First-principles data

HSE06 run on cadmium oxide (CdO), 2D form finished: calculated band gap = 0.93 eV
MACE-MPA-0 (machine-learned potential) run on NbScTi6 in P-6m2 finished: volume = 17.9 Å³ per atom
PBE run on AlB2N2P in P3m1 (remark: doubtful: it includes the strain energy of another functional's geometry) finished: formation energy = -0.63 eV per atom
LDA run on N3TiZr2 in Immm finished: density of states within about 0.2 eV of the Fermi level = 0.392 states/eV per atom
PW91 run on L12 Ni3Pt in Pm-3m finished: magnetic moment = 0.55 μB per atom; vs experimental value: saturation moment per atom 0.38 μB (Cu3Au type (L1_2), ordered, annealed, ordered; extrapolated to 0 K)
PET-OMAD-S (machine-learned potential) run on tetragonal PbTiO3 in P4mm, +3% uniaxial strain along [100], other dimensions held finished: energy relative to the unstrained cell = 7.514 meV/atom, uniaxial stress, positive in tension = 6.078 GPa
SevenNet-0 (machine-learned potential) run on La2PbHfO6 in R-3 finished: lowest optical phonon at the zone centre (negative if imaginary) = 74.36 cm⁻¹
MACE-MPA-0 (machine-learned potential) run on AsGaInP in R3m finished: formation energy = -0.25 eV per atom
r²SCAN run on Fe2PdPt in Pmm2, spins ferromagnetic finished: magnetic moment = 1.71 μB per atom
SevenNet-l3i5 (machine-learned potential) run on yttrium niobate (YNbO4) in P2/c, -2% biaxial strain in the (010) plane finished: energy relative to the unstrained cell = 9.500 meV/atom, mean in-plane stress, positive in tension = -6.112 GPa
r²SCAN run on LiO6SbW in Imma finished: calculated band gap = 3.39 eV
HSE06+D3(BJ) run on ordered Sc0.5In0.5N in R-3m, +4.5% uniaxial strain along [1-100] finished: calculated band gap = 2.76 eV
PBE run on Ba2ZrSnO6 in P4/mmm finished: calculated band gap = 1.93 eV; vs experimental value: BaZr0.5Sn0.5O3 (alloy, Pm-3m): band gap 4.2 eV (UV-vis diffuse reflectance at room temperature)
PBEsol run on Ba2GaLiO4 in P4/mmm finished: volume = 15.6 Å³ per atom
PET-OMAD-S (machine-learned potential) run on C2HfW in P4/mmm finished: volume = 11.1 Å³ per atom
TPSS run on Ag2Au3In2Sn2 in Imm2, -2.25% biaxial strain in the (100) plane finished: density of states within about 0.2 eV of the Fermi level = 0.358 states/eV per atom